Computed values

With r2SCAN+rVV10, we obtain for BaGa₂Se₂S₂ [Cccm] a Ba root mean square displacement (1D RMSD) at 298 K of 0.121 Å, a Ga root mean square displacement (1D RMSD) at 298 K of 0.108 Å, a Se root mean square displacement (1D RMSD) at 298 K of 0.109 Å and a S root mean square displacement (1D RMSD) at 298 K of 0.113 Å.
Calculations on Sm₃SbO₇ [Cmcm] with r2SCAN yield a phonon free energy Fph(50 K) of 60 meV/atom, a phonon free energy Fph(100 K) of 58 meV/atom, a phonon free energy Fph(200 K) of 47 meV/atom, a phonon free energy Fph(298 K) of 29 meV/atom, a phonon free energy Fph(600 K) of -66 meV/atom and a phonon free energy Fph(1000 K) of -247 meV/atom.
Calculations on cubic Cu₃B₇O₁₃Cl with r2SCAN and HSE06 (remark: has imaginary modes) yield an electronic dielectric constant of 3.28, a n of 1.81, a birefringence Δn of 0.000, a reflectance in the transparent region below the gap of 0.083, a high-frequency polarizability α∞ of 21.9 Å³ per formula unit and a wavenumber of the highest-lying longitudinal polar phonon of 1284 cm-1.
With r2SCAN+U, we obtain for Ba2CoRuO6 [C2/m] an rms displacement of Ba along the a axis at 298 K of 0.078 Å, a √⟨u_b²⟩ of Ba at 298 K of 0.080 Å, a root-mean-square displacement of barium along the c axis at 298 K of 0.091 Å, an rms displacement of Co along the a axis at 298 K of 0.063 Å, a √⟨u_b²⟩ of Co at 298 K of 0.068 Å and a root-mean-square displacement of cobalt along the c axis at 298 K of 0.066 Å.
Calculations on Lu6UO12 [R-3] with r2SCAN yield an electronic dielectric constant of 4.32, an ε0 − ε∞ of 11.0, a n of 2.08, a birefringence Δn of 0.050, a reflectance in the transparent region below the gap of 0.123 and a high-frequency polarizability α∞ of 31.8 Å³ per formula unit.
With r2SCAN+rVV10, we obtain for the potassium platinum selenide KPt₂Se₃ [R3̄m] (at 600 K) a median speed of the phonons responsible for heat conduction along the easiest heat-flow direction of 1.4 km/s and a median phonon scattering time for heat-carrying modes in the direction of best heat conduction of 16 ps.
With r2SCAN+rVV10 and r2SCAN, we obtain for KLaGeSe₄ [P2₁] a C44 of 9.9 GPa, a C55 of 13.5 GPa, a C66 of 12.7 GPa, a C15 of -8.3 GPa, a C25 of 0.9 GPa and a C35 of 2.1 GPa.
Calculations on CaMn(CO3)2 [R-3] with r2SCAN+U and HSE06 yield a wavenumber of the highest-lying longitudinal polar phonon of 1568 cm-1.
With r2SCAN, we obtain for the ruthenium boride Ru₂B₃ [P6₃/mmc] a ħΩ_p of 4.9 eV, a root-mean-square Fermi velocity of 0.68 ×10⁶ m/s, a logarithmic average phonon frequency ω_log of 36 meV, a ħω̄_2 of 48 meV, a λ⟨(ħω)²⟩ of 300 meV² and a phonon energy at which the cumulative electron-phonon coupling λ(ω) reaches half its total of 32 meV.
Calculations on the calcium magnesium selenide Ca₅MgSe₆ [C2/m] (at 300 K) with r2SCAN+rVV10 yield a κL,a of 6.8 W/m·K, a κL along b of 6.4 W/m·K and a lattice thermal conductivity along [001] of 6.8 W/m·K.
Calculations on SmScO3 [Pnma] with HSE06 yield an electronic dielectric constant of 4.19, a n of 2.05, a birefringence Δn of 0.050, a reflectance in the transparent region below the gap of 0.118 and a high-frequency polarizability α∞ of 7.79 Å³ per formula unit. In the lab, SmScO3 (Pnma) shows a refractive index of 2.07 (film, ellipsometry at 400 nm).
Calculations on n-type conduction in barium tantalum fluoride BaTaF₇ [P2₁/m] with HSE06 + spin-orbit coupling (remark: The electrons are so heavy that they may hop rather than move in bands, which the calculation assumes) yield a S (300 K, doping 1e+18 cm⁻³) of -770 μV/K, a S (300 K, doping 1e+19 cm⁻³) of -572 μV/K, a S (300 K, doping 1e+20 cm⁻³) of -373 μV/K and a S (300 K, doping 1e+21 cm⁻³) of -174 μV/K.
Calculations on the barium tin oxide BaSn₂O₃ [C2] with r2SCAN yield a mean atomic volume of 21 A^3/atom.
With r2SCAN+rVV10, we obtain for the thallium iron selenide TlFeSe₂ [C2/m] (at 300 K) a median speed of the phonons responsible for heat conduction along the easiest heat-flow direction of 1.4 km/s and a median phonon scattering time for heat-carrying modes in the direction of best heat conduction of 1.9 ps.
With r2SCAN+rVV10, we obtain for the tin sulfide Sn₂S₃ [P2₁/m] (remark: without LO-TO splitting) a highest optical phonon frequency at Γ of 313 cm-1.
Calculations on holes in Na2CaP2O7 [P-1] with HSE06 + spin-orbit coupling (remark: The holes are so heavy that they may hop rather than move in bands, which the calculation assumes) yield a peak relaxation-time-normalized power factor at 300 K of 7.4 ×10¹⁰ W/(m K² s), a peak relaxation-time-normalized power factor at 600 K of 6.8 ×10¹⁰ W/(m K² s) and a peak relaxation-time-normalized power factor at 900 K of 6.3 ×10¹⁰ W/(m K² s).